Computed values

PET-OMat-S (machine-learned potential) run on HgGa4P4Te in R3m, -3.6% biaxial strain in the (0001) plane, other dimensions held finished: elastic strain energy = 29.75 meV/atom, mean biaxial stress (tension positive) = -6.155 GPa
DFT-HSE06 run on PbSiGe2 in C2/m finished: atomic volume = 26.0 Å^3/atom
DFT (LDA) run on FePt3 in I4/mmm (remark: doubtful: it includes the strain energy of another functional's geometry) finished: ΔHf = -0.09 eV/atom; vs expt.: FePt3 (Pm-3m): formation enthalpy -82.6 kJ/mol (give or take 0.024)
vdW-DF2 run on LaAgOSe in P4/nmm finished: electron effective mass = 0.24 m0
DFT-r2SCAN run on CsKAuP in P21/m finished: atomic volume = 31.8 Å^3/atom
DFT-HSE06 run on Cs2K2OIBr in I4mm, constrained to the Cs2Rb2OIBr lattice finished: calculated direct gap Eg,dir = 2.446 eV
DFT-PBEsol run on Na2MgHfTe4 in P2/m finished: lowest zone-centre optic mode frequency (negative when imaginary) = 32.14 cm-1
DFT-r2SCAN run on AgGaSe2 in Pmn21 finished: ΔHf = -0.45 eV/atom; vs expt.: AgGaSe2 (I-42d): formation enthalpy -239.4 kJ/mol (298 K, EMF)
BEEF-vdW run on TaIr in Cmcm finished: ΔHf = -0.56 eV/atom
PET-OMat-S (machine-learned potential) run on ordered Mg0.5Zn0.5O in P4/mmm finished: max. Γ phonon freq. (computed cell) = 526.9 cm-1
AM05 run on TaNbTiSi6 in P2 finished: ΔHf = -0.70 eV/atom
DFT-PBEsol run on ZrNbW2N4 in Pmm2 (remark: without LO-TO splitting) finished: highest Γ-point phonon frequency = 652 cm-1
PBEsol+D3 run on GaAl2As3 in P3m1, +1.6% (11-20) biaxial strain finished: atomic volume = 23.3 Å^3/atom
PBEsol+DMFT run on Mg3Sc4Rh in P4/mmm finished: highest long-lived on-site d-electron moment in the paramagnetic (PM) phase = 0.059 μ_B, largest instantaneous d-shell moment m_inst = 1.194 μ_B, quasiparticle mass renormalisation = 1.012
DFT-r2SCAN run on VCrB2 in Amm2 finished: atomic volume = 8.6 Å^3/atom
PET-OMat-S (machine-learned potential) run on ordered Cd0.25Zn0.5Hg0.25S0.25Te0.75 in Amm2 finished: bulk modulus K = 41 GPa